Calculated properties

[PBEsol+DMFT] CuW3 (Immm): computed band gap = 0.00 eV
[SOGGA11-X] InGa6As6Sb (R3m): computed band gap = 1.87 eV
[r2SCAN+SOC] Au3Ni4In2 (C2/m), (001) biaxial strain, ε = -1%: computed band gap = 0.00 eV
[r²SCAN] Ta2FeCu (P4/mmm), on the lattice of Hf2FeCu: computed band gap = 0.00 eV
[r2SCAN-L] hexagonal close-packed nickel, +1.5% [0001] uniaxial strain: computed band gap = 0.00 eV; vs expt.: unstrained Ni (Fm-3m): band gap 0 eV (a metal, no gap)
[GGA-PBEsol] PtRh3Cu2Al10 (Amm2): computed band gap = 0.00 eV
[DFT-LDA] phosphonium bromide (P4/nmm): computed band gap = 3.91 eV
[GGA-PBEsol] Ca2ZnGe2O7 (P-421m): computed band gap = 2.92 eV
[HSE] Pb2CdSSe2 (I4mm), (001) biaxial strain, ε = +1.6%: computed band gap = 0.65 eV
[GGA-PBEsol] vanadium nitride (I41md): computed band gap = 0.00 eV; vs expt.: VN (NaCl type, Fm-3m): band gap 0 eV (a metal, no gap)
[BEEF-vdW] V2Pd (Fmmm): computed band gap = 0.00 eV
[HSE] Ni2CoCuIn8 (P422): computed band gap = 0.00 eV
[GGA-PBEsol] In6AsS4 (Cmcm): computed band gap = 0.00 eV
[PBEsol+DMFT] VFeIr2 (Pmmm): computed band gap = 0.00 eV
[PBE0] V3PO7 (R3m), UUD spin structure (remark: doubtful): computed band gap = 3.72 eV
[HSE] α-MnMoO4-type chromium vanadate: computed band gap = 3.30 eV; vs expt.: CrVO4 (phase II): band gap 2.6 eV
[r²SCAN] HfTaNb2S8 (C2/m), (100) biaxial strain, ε = +3%: computed band gap = 0.00 eV
[HSE12s] Cd6Ni (R-3): computed band gap = 0.00 eV
[AM05] YP5 (P21/m), +1% uniaxial strain along [100] (remark: doubtful: the gap is so narrow that the bands may be crossed or inverted): computed band gap = 0.10 eV
[r²SCAN] Cr2TiZr2N5 (R3m): computed band gap = 0.00 eV
[HSE] SrCu2O3 (Cmmm), +3.6% shear deformation between [001] and [010]: computed band gap = 0.00 eV
[HSE] RbCrSe2O8 (P-3), spin spiral with a rotation angle of 120°: computed band gap = 4.69 eV
[HSE06@PBE] WO3 (P21/c): computed band gap = 3.37 eV; vs expt.: WO3 (phase not stated): band gap 2.8 eV (indirect, approximate)
[GGA-PBEsol] V6N (P-31m): computed band gap = 0.00 eV
[r²SCAN] Fe6C3N2 (R-3m), at 6 GPa: computed band gap = 0.00 eV
[AM05] LaTiNi2Ge2 (P-3m1): computed band gap = 0.00 eV
[r2SCAN+D3(BJ)] Pd6Ga (R-3): computed band gap = 0.00 eV
[rev-vdW-DF2] scandium antimonide (P213) (remark: doubtful: the gap is so narrow that the bands may be crossed or inverted): computed band gap = 0.08 eV
[r²SCAN] TiWV2C4 (C2/m): computed band gap = 0.00 eV
[rev-vdW-DF2] W2CrSe4Te2 (P3m1): computed band gap = 0.68 eV
[HSE06+D3(BJ)] phosphorus (Pa-3): computed band gap = 1.97 eV; vs expt.: P (black phosphorus, Cmce): band gap 0.3 eV (direct)
[GGA-PBEsol] Tl2HgSnS4 (C2): computed band gap = 1.16 eV